r2SCAN+D3(BJ) gives orthorhombic Sr4In2PN (Amm2) a ΔE_f of -0.73 eV atom⁻¹.

GGA-PBE gives cubic BaGd (Pm-3m) ((001)-plane biaxial strain: -2%) (remark: doubtful) a DOS near E_F (about ±0.2 eV) of 2.347 states/eV per atom and a DOS spin polarization near E_F of -38.03 %.

GGA-PBE gives hexagonal V3Fe3Sn2 (P-6m2) (+3% uniaxial deformation along [0001]) an a of 5.513 Å, a length of lattice vector c of 4.538 Å, a ρ_calc of 7.755 g/cm^3, an average nearest-neighbor distance ⟨d_NN⟩ of 2.552 Å, a shortest Fe–neighbor distance in the first coordination shell of 2.468 Å and a distance from Fe to its farthest first-shell neighbor of 3.045 Å.

PET-OMat-S (machine-learned potential) gives trigonal Mg3SSeTe (P3m1) a bulk modulus of 42 GPa.

Experimentally, LiNbO3 (R-3) has a volume of 11.26 Å³/atom (diffraction). SevenNet-l3i5 (machine-learned potential) gives ilmenite-type LiNbO3 (R-3) a cell volume per atom of 11.7 Å³/atom.

SevenNet-l3i5 (machine-learned potential) predicts that LiMgAs (F-43m) (+1.5% uniaxial strain along [001], other dimensions held) has an energy relative to the unstrained structure of 1.145 meV atom⁻¹ and a uniaxial tensile stress (negative in compression) of 1.217 GPa.

r²SCAN predicts that trigonal PbNbAsO6 (P312) has a hole effective mass m_h* harmonically averaged over directions of 0.640 m0, a shear modulus (VRH average) of 45.13 GPa, a VRH Young's modulus of 119.8 GPa, an elastic stiffness c11 of 246.7 GPa and an elastic stiffness c12 of 140.5 GPa.

DFT-LDA predicts that rhombohedral ordered Sc0.5Ga0.5N (R-3m) ((0001)-plane biaxial strain: +0.5%) has an energy relative to the unstrained structure of 0.844 meV atom⁻¹ and a direction-averaged in-plane stress σ_ip (positive for tension) of 2.655 GPa.

MACE-MPA-0 (machine-learned potential) gives tetragonal Pb2ZrTiO6 (P4/mmm) a frequency of the lowest Γ-point optical mode (negative values denote imaginary frequencies) of -255.9 cm^-1.

When GaAlO3 (alloy, R-3c) is measured, the band gap is 6.45 eV (film, XPS energy-loss onset). r²SCAN gives GaAlO3 (R32) (+1.5% biaxial strain in the (0001) plane) a calculated bandgap of 4.51 eV.

GGA-PBE predicts that rhombohedral Dy2Fe14Al3 (R-3m) (remark: 4f levels left out) has a calculated gap between occupied and unoccupied bands at the sampled k-points (may overestimate the band gap, reported as 0 below 0.1 eV) of 0.00 eV.

GGA-PBEsol gives monoclinic ordered Si1.5Ge0.5C (Cm) a DOS near E_F (about ±0.4 eV) of 0.163 states/eV per atom.